InGaSb$_2$ (R3m, rhombohedral) | CHGNet 0.3.0 (machine-learned potential) | cell volume per atom 33.1 Å^3/atom
TaW$_3$S$_7$Te (P3m1, trigonal), ε_[11$\bar{2}$0] = +3%, uniaxial | r2SCAN+D3(BJ) | cell volume per atom 19.5 Å^3/atom
LuAgMo$_2$O$_8$ (P$\bar{3}$m1, trigonal) | PET-MAD-S 1.6+D3(BJ) (machine-learned potential) | cell volume per atom 16.2 Å^3/atom
Pb$_4$SnSe$_3$Te$_2$ (R3m, rhombohedral), ε$_{biax}$ = +1.5% in the (11$\bar{2}$0) plane | PET-OMat-S (machine-learned potential) | cell volume per atom 32.3 Å^3/atom
Ti4Te3SeH4I4 (R3m) | rVV10 | cell volume per atom 20.9 Å^3/atom
CaPtN (P4$_2$/mmc, tetragonal) | r²SCAN | cell volume per atom 16.9 Å^3/atom
RbKCuAs (P21/m) | GGA-PBEsol | cell volume per atom 28.5 Å^3/atom
NbS (P$\bar{6}$m2, hexagonal) | HSE | cell volume per atom 15.2 Å^3/atom [measured: volume 15.55 Å³/atom (diffraction)]
NbGa (Pnma) | GGA-PBEsol | cell volume per atom 16.2 Å^3/atom
Ta$_3$CaN (Cmcm, orthorhombic) | r²SCAN | cell volume per atom 17.1 Å^3/atom
CaAl$_2$Te$_4$ (I422, tetragonal), ε$_{biax}$ = +1% in the (110) plane | PET-OMAD-S (machine-learned potential) | cell volume per atom 30.7 Å^3/atom
NbRu2RhAl2 (P4mm) | SG4 | cell volume per atom 14.0 Å^3/atom
Ba$_2$PbMoO$_6$ (C2/m, monoclinic) | SevenNet-0 (machine-learned potential) | cell volume per atom 16.6 Å^3/atom
B7NP6 (I-4m2), +3% biaxial strain in the (001) plane | r²SCAN | cell volume per atom 11.3 Å^3/atom
C$_4$Cl$_3$CoO$_4$Si (R3, rhombohedral), ε_[11$\bar{2}$0] = +1.5%, uniaxial | HSE06+D3 | cell volume per atom 20.1 Å^3/atom
Sb$_2$S$_2$Te (I4/mmm, tetragonal) | r2SCAN+D4 | cell volume per atom 25.2 Å^3/atom
hexagonal perovskite NiBaO3, (0001) plane strained biaxially by +1% | MACE-MPA-0 (machine-learned potential) | cell volume per atom 13.9 Å^3/atom [measured: unstrained NiBaO3 (P63/mmc): volume 13.20 Å³/atom (diffraction)]
Be$_2$Mg$_3$Se$_2$Te$_3$ (R3m, rhombohedral) | r²SCAN | cell volume per atom 26.4 Å^3/atom
SrAg2SnS4 (I222), -1.6% uniaxial strain along [010] | GGA-PBEsol | cell volume per atom 23.0 Å^3/atom
Mg$_2$SnGeO$_6$ (C2/m, monoclinic) | r²SCAN | cell volume per atom 10.0 Å^3/atom
In$_2$GaP$_2$As (I4mm, tetragonal) | OFR2 | cell volume per atom 20.0 Å^3/atom
IrPd$_3$ (Pm$\bar{3}$m, cubic) | PET-OMat-S (machine-learned potential) | cell volume per atom 15.0 Å^3/atom
Li$_2$CrBr$_4$ (C2/m, monoclinic), ε$_{biax}$ = +0.8% in the (010) plane | GGA-PBEsol | cell volume per atom 23.0 Å^3/atom
Hf$_3$Ru$_4$Zn (R$\bar{3}$m, rhombohedral), ε$_{biax}$ = +2% in the (0001) plane | HSE | cell volume per atom 16.3 Å^3/atom
HfGeO$_4$ (I$\bar{4}$m2, tetragonal) | GGA-PBEsol | cell volume per atom 12.3 Å^3/atom [measured: HfGeO4 (I41/a): volume 10.34 Å³/atom (diffraction)]
SrLu$_2$HfO$_6$ (R$\bar{3}$, rhombohedral), ε$_{biax}$ = -2% in the (0001) plane | PET-OMat-S (machine-learned potential) | cell volume per atom 14.7 Å^3/atom
Y$_3$C (R$\bar{3}$m, rhombohedral), at 1.5 GPa | r²SCAN | cell volume per atom 25.1 Å^3/atom
Cd$_2$Zn$_2$Hg$_2$S$_3$Se$_3$ (P1, triclinic) | MACE-MPA-0 (machine-learned potential) | cell volume per atom 26.2 Å^3/atom
GaBP2 (P3m1), +0.8% biaxial strain in the (11-20) plane | DFT-LDA | cell volume per atom 15.7 Å^3/atom
SrIn$_6$Zn$_4$ (P$\bar{6}$m2, hexagonal) | HISS | cell volume per atom 23.2 Å^3/atom
MgV$_2$O$_4$ (R3m, rhombohedral) | r²SCAN (remark: not the ground state) | cell volume per atom 10.5 Å^3/atom [measured: MgV2O4 (Fd-3m): volume 10.66 Å³/atom (diffraction)]
Sn$_4$Pb$_2$S$_3$Te$_3$ (P2/m, monoclinic) | GGA-PBEsol | cell volume per atom 28.5 Å^3/atom